{"formula": "EuO(OH)", "sg": "Pmn21", "xc": "r²SCAN+rVV10", "net magnetic moment [μB per atom]": 1.50}
{"formula": "Bi2AgO2I3", "sg": "P4/nmm", "xc": "HSE06", "computed least direct gap [eV]": 1.87}
{"formula": "Rh2MoB2", "sg": "Cc", "xc": "r2SCAN", "density [g/cm³]": 9.86, "energy above competing phases [meV/atom]": 92, "cohesive energy [eV/atom]": 6.12, "states at Fermi level [per eV per atom]": 0.48}
{"formula": "Na3Al2Sn2Bi", "sg": "Cmcm", "xc": "r²SCAN+rVV10", "volume [Å³ per atom]": 26.6}
{"formula": "Ca3Sb", "sg": "P63/mmc", "xc": "PBE", "density [g/cm³]": 3.19, "energy above competing phases [meV/atom]": 164, "cohesive energy [eV/atom]": 2.61, "states at Fermi level [per eV per atom]": 0.90}
{"formula": "Rh2BaSb2", "sg": "P4/nmm", "case": "no spin", "xc": "r2SCAN", "volume [Å³ per atom]": 23.2}
{"formula": "BiAuPd6", "sg": "Fm-3m", "xc": "r2SCAN", "formation energy [eV per atom]": -0.18}
{"formula": "rhombohedral molybdenum diboride", "xc": "r2SCAN", "bulk modulus [GPa]": 312, "observed": "bulk modulus 296 GPa (powder, synchrotron XRD in diamond anvil cell)"}
{"formula": "NaFe2O3", "sg": "P2", "xc": "r²SCAN+U", "density [g/cm³]": 4.78, "energy above competing phases [meV/atom]": 33}
{"formula": "Hf2N2S", "sg": "P-3m1", "xc": "HSE06", "computed least direct gap [eV]": 2.99}
{"formula": "lanthanum dioxymonocyanamide", "sg": "Fmmm", "xc": "r²SCAN+rVV10", "volume [Å³ per atom]": 15.8}
{"formula": "alpha-titanium monoxide", "sg": "C2/m", "xc": "r2SCAN", "remark": "the magnetic order is undecided", "largest atomic moment [μB]": 0.23, "magnetisation [T]": 0.00, "size of the spin polarisation at Fermi level [%]": 0.0, "lead of parallel spins over the best other order [meV per magnetic atom]": -3}